{"formula": "Li2MoO3(TeO3)", "sg": "P21/c, no. 14", "xc": "AM05", "volume [Å³ per atom]": 12, "experiment": "volume 12.17 Å³/atom (293 K, diffraction)"}